Calculated properties

With r²SCAN+SOC, we obtain for CuGePTe in R3m, no. 160 a N(E) within ~0.2 eV of EF of 0.276 states/eV per atom and an average Fermi velocity of 4.003 10⁵ m/s.

Calculations on Ga5P2AsSb2 in R3m, no. 160 with r2SCAN meta-GGA (remark: without LO-TO splitting) yield a highest Γ-point phonon frequency of 360 cm^-1.

Calculations on TiAs2O6Cl2 in P-3 with r²SCAN+D3(BJ) yield a static k value of 8.1.

Calculations on Ag2CuAl3 in Cmmm, no. 65 with r2SCAN meta-GGA yield a mean atomic volume of 15.4 A^3/atom.

With HSE06 hybrid DFT, we obtain for YNi3Al2 in Cmmm, no. 65 a calculated E_gap of 0.00 eV.

With HSE06 hybrid DFT, we obtain for LiSrZnF6 in P312, no. 149 a calculated E_gap of 0.00 eV.

With PET-OMat-S (machine-learned potential), we obtain for RuPt3Ni2 in P3m1, no. 156 an E_f of 0.07 eV/atom.

With DFT-LDA, we obtain for PdAuSn4 in P4/mmm a N(E) within ~0.2 eV of EF of 0.386 states/eV per atom.

With SOGGA, we obtain for KRbLaYTe4 in P2/m (+0.8% biaxial strain in the (001) plane) (remark: without LO-TO splitting) a highest Γ-point phonon frequency of 163 cm^-1.

Calculations on Sn2SeS3 in C2 with r2SCAN meta-GGA yield an ω_max(Γ) of the simulation cell of 352.8 cm^-1 and a ΔH_mix relative to SnSe2 (I-42d) and SnS2 (I-42d) of 1.592 meV/atom.

With GGA-PBEsol, we obtain for CaMg5Sb4 in P-3m1, no. 164 a compression modulus of 44 GPa.

With r2SCAN meta-GGA, we obtain for Zn4SeS2Te in I-4, no. 82 (+1% biaxial strain in the (100) plane) a lattice constant c of 11.36 angstrom, a D_calc of 4.894 g/cm^3, an average nearest-neighbor distance ⟨dNN⟩ of 2.403 angstrom, a shortest S–neighbor distance in the first coordination shell of 2.354 angstrom, a longest center-to-vertex distance in the S coordination polyhedron of 2.371 angstrom and a relative change in the (100) interplanar spacing of -1.166 %.

With AM05+U, we obtain for PbZn3Te4 in P-43m, no. 215 a mean atomic volume of 32.3 A^3/atom.

Calculations on CsRbK2Au2Sb2 in Pm, no. 6 (-0.5% biaxial strain in the (001) plane) with HSE06 hybrid DFT yield a calculated direct band gap of 1.616 eV.

With GGA-PBEsol, we obtain for KNa7Se4 in P-43m, no. 215 (remark: doubtful) a directionally averaged hole effective mass (harmonic mean) of 0.914 m_e.

Calculations on Ti3Sn in Pm-3m, no. 221 (-0.5% uniaxial strain along [111]) with r2SCAN meta-GGA yield a N(E) within ~0.2 eV of EF of 1.214 states/eV per atom, a ΔE vs. the undeformed cell of 0.328 meV/atom and a longitudinal stress in uniaxial tension (+) or compression (−) of -1.177 GPa.

With PET-MAD-S 1.6 (machine-learned potential), we obtain for GeTe2 in I4/mcm, no. 140 an ω_max(Γ) of the simulation cell of 177.7 cm^-1.

With vdW-DF2, we obtain for Cd2Hg2ZnTe5 in Cm, no. 8 a mean atomic volume of 38.5 A^3/atom.

Calculations on Ba2ZrPdO6 in Fm-3m, no. 225 with r2SCAN meta-GGA yield a calculated E_gap of 1.46 eV.

Calculations on delafossite CuAlO2 in R-3m, no. 166 (+1.5% biaxial strain in the (10-10) plane) with GGA-PBEsol (remark: without LO-TO splitting) yield a highest Γ-point phonon frequency of 723 cm^-1. Experiment gives unstrained CuAlO2 (rhombohedral delafossite, R-3m) a highest zone-centre phonon of 767.2 cm⁻¹ (Raman spectroscopy).

With GGA-PBEsol, we obtain for Pb2ZrTiO6 in Cm, no. 8 a mean atomic volume of 13.6 A^3/atom.

With GGA-PBEsol, we obtain for Mg4HgO5 in C2/m, no. 12 (remark: without LO-TO splitting) a highest Γ-point phonon frequency of 563 cm^-1.

Calculations on Co2NiAl in P4/mmm, no. 123 with r2SCAN meta-GGA yield a lattice parameter along the a axis of 3.428 angstrom, a lattice constant c of 3.830 angstrom, a D_calc of 7.507 g/cm^3, an average nearest-neighbor distance ⟨dNN⟩ of 2.424 angstrom, a shortest Al–neighbor distance in the first coordination shell of 2.424 angstrom and a longest center-to-vertex distance in the Al coordination polyhedron of 2.570 angstrom.

Calculations on MoSi2-type Ti2Pd in I4/mmm, no. 139 with GGA-PBEsol yield an E_f of -0.47 eV/atom.

Calculations on NaScCuAgCl6 in R3, no. 146 with AM05 (remark: doubtful) yield a conduction-band effective mass of 2.97 m_e.

Calculations on Mg2Zn2Se3Te in Cm, no. 8 with PET-OMAD-S (machine-learned potential) yield a lowest ω_opt(Γ) (< 0 if imaginary) of 45.52 cm^-1.

With RPA@r²SCAN, we obtain for CaSnS2 in P4/mmm, no. 123 an E_f of -1.49 eV/atom.

Calculations on WRuAl in I4mm with r2SCAN meta-GGA yield a room-temperature resistivity of 15.1 uOhm cm.

Calculations on Sc2InY2N5 in I4mm, no. 107 with PET-OMAD-S (machine-learned potential) yield a compression modulus of 170 GPa.

With r2SCAN meta-GGA, we obtain for Ba3V2O8 in R-3m, no. 166 (at 4 GPa) a lowest ω_opt(Γ) (< 0 if imaginary) of 48.81 cm^-1, an average ε∞ of 3.783, a zero-frequency electronic refractive index (directional average) of 1.945 and an extraordinary minus ordinary refractive index of 0.013.

Calculations on HfZrPt2Ga4 in Amm2 with GGA-PBEsol (remark: without LO-TO splitting) yield a highest Γ-point phonon frequency of 251 cm^-1.

Calculations on TaRuPt4 in F-43m, no. 216 with HSE06 hybrid DFT yield an E_f of -0.14 eV/atom.